{"formula": "NiRhZnSi", "sg": "F-43m, #216", "case": "at 6 GPa", "xc": "PET-OMat-S (machine-learned potential)", "volume [Å³/atom]": 12}
{"formula": "GeP", "case": "2D sheet, +2.25% biaxial strain in its plane", "xc": "DFT (PBEsol)", "electron affinity [eV]": 4.3}
{"formula": "Ga2In3N4As", "sg": "Imm2, #44", "xc": "MACE-MPA-0 (machine-learned potential)", "lowest optical phonon at the zone centre (negative if imaginary) [cm⁻¹]": 32.33}
{"formula": "WMoS4", "sg": "P-3m1, #164", "case": "-1% biaxial strain in the (0001) plane", "xc": "PBE0@PBE", "computed band gap [eV]": 2.0, "observed": "unstrained WMoS4 (alloy, P63/mmc): band gap = 1.4 eV (photoluminescence at ambient conditions)"}
{"formula": "Pb3SnO", "sg": "Pm-3m, #221", "xc": "MACE-MPA-0 (machine-learned potential)", "remark": "without LO-TO splitting", "top optical phonon [cm-1]": 85}
{"formula": "InSbSTe2", "case": "2D sheet", "xc": "DFT-LDA", "computed smallest direct gap [eV]": 0.882}
{"formula": "Sn7Si5", "sg": "P3m1, #156", "case": "-3% biaxial strain in the (0001) plane, other dimensions held", "xc": "GFN1-xTB (tight binding)", "energy relative to the unstrained cell [meV/atom]": 19.64, "mean in-plane stress, positive in tension [GPa]": -3.834}
{"formula": "1T-TiSe2", "sg": "P-3m1, #164", "case": "at 2 GPa", "xc": "GFN1-xTB (tight binding)", "remark": "doubtful: it relaxed to a cell whose proportions differ from the given one's by over 8%", "volume [Å³/atom]": 19, "observed": "TiSe2 (P-3m1) at ambient pressure: volume = 21.80 Å³/atom (diffraction)"}